cubic ordered Hf₀.₂₅Zr₀.₇₅O₂ [No. 221] by HSE03 → computed direct band gap 4.773 eV
rhombohedral SnSb₂Se₂Te₂ [No. 166], -1.6% biaxial strain parallel to (0001) by GGA-PBEsol → near-Fermi-level density of states (DOS, window half-width ≈ 0.2 eV) 0.240 states/eV per atom, E_strained − E_unstrained 2.210 meV atom⁻¹, mean biaxial stress (tension positive) -0.752 GPa
monoclinic KSbSe₂ [No. 13] by HSE06@PBE → computed bandgap energy 1.80 eV
tetragonal lead zirconate titanate 50/50 (Pb₂ZrTiO₆) [No. 99], (001) plane strained biaxially by +1%, remaining dimensions unchanged by LDA → hole effective mass mh* harmonically averaged over directions 0.514 m0, E_strained − E_unstrained 2.438 meV atom⁻¹, mean biaxial stress (tension positive) 3.388 GPa
tetragonal Pt₆AgIn [No. 123], -2% biaxial strain parallel to (110) by GGA-PBEsol → cell volume per atom 15.4 Å³/atom
monoclinic ZnCdSSe [No. 6] by PET-OMAD-S+D3(BJ) (machine-learned potential) → cell volume per atom 22.7 Å³/atom
orthorhombic silicon(IV) oxide (SiO₂) [No. 63], +1% biaxial strain parallel to (100) by r²SCAN → average electron effective mass 0.62 m0; vs expt.: SiO2 (amorphous): electron mass 0.5 m_e (film, tunnelling effective mass, thermally grown thin oxide, Fowler-Nordheim tunnelling)
RbKLa2Se4 [C2/m] by GGA-PBE → hole effective mass mh* harmonically averaged over directions 0.636 m0
rhombohedral ordered Sn₀.₁Si₀.₄Ge₀.₅ [No. 160] by TPSS → computed bandgap energy 0.00 eV
hcp Zn [P63/mmc] by GGA-PBEsol → cell volume per atom 14.3 Å³/atom; vs expt.: volume 15.21 Å³/atom (diffraction)
orthorhombic La₂YAl₃O₉ [No. 65], +1% biaxial strain parallel to (001) by MACE-MPA-0 (machine-learned potential) → cell volume per atom 11.0 Å³/atom
tetragonal dizinc stannate (Zn₂SnO₄) [No. 122] by GGA-PBEsol → calculated density 5.963 g/cm3, mean nearest-neighbour distance 1.963 Å, cell parameter a 7.284 Å, lattice constant c 6.580 Å, mean Sn-site bond distance (CN = 4) 1.988 Å; vs expt.: Zn2SnO4 (spinel, Fd-3m): density 6.393 g/cm³ (X-ray density)
monoclinic In₂AlNSb₂ [No. 8] by GGA-PBEsol → near-Fermi-level density of states (DOS, window half-width ≈ 0.2 eV) 0.131 states/eV per atom
hexagonal manganese monotelluride (MnTe) [No. 194] by GGA-PBEsol → cell parameter a 3.987 Å, lattice constant c 6.242 Å, calculated density 7.055 g/cm3, mean nearest-neighbour distance 2.781 Å; vs expt.: a = 4.158 Å (NiAs type), density 6.14 g/cm³ (α, NiAs type, from older lattice constants, X-ray lattice constants)
cubic ordered Sc₀.₇₅In₀.₂₅N [No. 221], 5 GPa by LDA → cell volume per atom 11.0 Å³/atom
trigonal CsBiRe₂O₈ [No. 164], -3% biaxial strain parallel to (0001) by r²SCAN → strain along the (0001) plane normal 4.218 %
AuTe2I [Pmma], -1.2% biaxial strain in the (001) plane by r²SCAN → E_strained − E_unstrained 1.807 meV atom⁻¹, mean biaxial stress (tension positive) -0.755 GPa
tetragonal MgAg₂SiSe₄ [No. 82] by MS2 (remark: doubtful) → hole effective mass mh* harmonically averaged over directions 1.084 m0
rhombohedral Co₂AgCu [No. 160] by EAM (force field) → elastic stiffness c44 35.12 GPa, VRH Poisson's ratio 0.362, speed of sound (longitudinal, polycrystalline) 4.597 km s⁻¹, transverse acoustic velocity vT in polycrystalline form 2.135 km s⁻¹, Debye temperature ΘD from the average sound velocity 303.7 K
tetragonal AuMnAs [No. 129] by GGA-PBEsol (remark: not the ground state) → magnetization M 0.00 μB/atom
Ge3Si5 [C2/c] by GGA-PBE → hole effective mass mh* harmonically averaged over directions 0.161 m0
ordered MgCl₀.₅Br₁.₅, 2D form by GGA-PBE → cell parameter a 3.828 Å, b 13.22 Å, mean nearest-neighbour distance 2.627 Å, thickness d from the bottommost to the topmost atom 3.192 Å
orthorhombic ordered Ta₀.₁₂₅Nb₀.₈₇₅N [No. 25] by GGA-PBEsol → near-Fermi-level density of states (DOS, window half-width ≈ 0.4 eV) 0.204 states/eV per atom
Pb6ZnTe7 [R-3m] by MACE-MPA-0 (machine-learned potential) → cell volume per atom 33.6 Å³/atom
tetragonal SnCdO₂ [No. 99] by LDA → near-Fermi-level density of states (DOS, window half-width ≈ 0.4 eV) 0.304 states/eV per atom
alpha-gallium sesquioxide, 6 GPa by HSE06@PBE → computed direct band gap 4.981 eV; vs expt.: Ga2O3 (α (corundum), R-3c) at ambient pressure: smallest direct gap 5.3 eV
cubic PtSe [No. 225] by GGA-PBEsol → ΔEf -0.04 eV atom⁻¹
tetragonal calcium lanthanum sulphide (CaLa₂S₄) [No. 122], +1% biaxial strain parallel to (001) by GGA-PBEsol → cell volume per atom 22.7 Å³/atom
monoclinic InSb₃STe₂Se₃ [No. 8] by PBE+D3(BJ) → cell volume per atom 28.1 Å³/atom
trigonal BiGe₂SbTe₅ [No. 156] by rVV10 → cell volume per atom 32.1 Å³/atom
monoclinic TiV₃O₈ [No. 10], 5 GPa by vdW-DF-C09 → magnetization M 0.25 μB/atom
cubic perovskite lead metastannate by revTPSS (remark: doubtful) → hole effective mass mh* harmonically averaged over directions 1.394 m0